1. tetragonal TcRb3O4 (I-42m, no. 121), -2% axial strain in the [100] direction: mBJ calculated band gap 1.6 eV
2. monoclinic PdPtSi2 (P21/m, no. 11), biaxial ε∥ = -3%, (100) plane: LDA calculated band gap 0.0 eV
3. rhombohedral Pb3CdSe2Te2 (R3m, no. 160), at the lattice parameters of MgPb3Se2Te2: HSE06 calculated band gap 0.9 eV
4. tetragonal Nb3P2 (P4/mbm, no. 127): OFR2 calculated band gap 0.0 eV
5. rhombohedral Cr3Cu2SbS8 (R-3m, no. 166): HSE06 calculated band gap 0.0 eV
6. trigonal Al3CuNi2 (P3m1, no. 156): HSE06 calculated band gap 0.0 eV
7. trigonal InGa2PAs2 (P3m1, no. 156), biaxial ε∥ = -1.5%, (0001) plane: HSE06 calculated band gap 1.1 eV
8. orthorhombic Ce5P4S (Immm, no. 71): PBEsol+U calculated band gap 0.0 eV
9. C26H12S8 (P-1): r2SCAN+D3(BJ) calculated band gap 1.6 eV
10. C8H6N2O2Te4 (P-1), at 1.5 GPa: r2SCAN+D3(BJ) calculated band gap 0.0 eV
11. bixbyite In2O3 (Ia-3): HSE06 calculated band gap 2.6 eV; vs observed: optical gap = 3.7 eV (roughly, the onset of strong absorption, above a weak onset, at an unstated temperature)
12. trigonal Al3Ga2InN6 (P3m1, no. 156), under biaxial strain of -2.25% in the (0001) plane, other dimensions fixed: LDA calculated band gap 1.2 eV
13. monoclinic Cr2InNaO8 (C2/m, no. 12): HLE17 calculated band gap 2.2 eV
14. monoclinic C16H28N2O2Zn (C2, no. 5): DSH calculated band gap 5.8 eV
15. Na2LaSbSe4 (P2/m): r2SCAN0 calculated band gap 2.4 eV
16. tetragonal Cu2BeGeS4 (I-4, no. 82): ωB97X calculated band gap 7.1 eV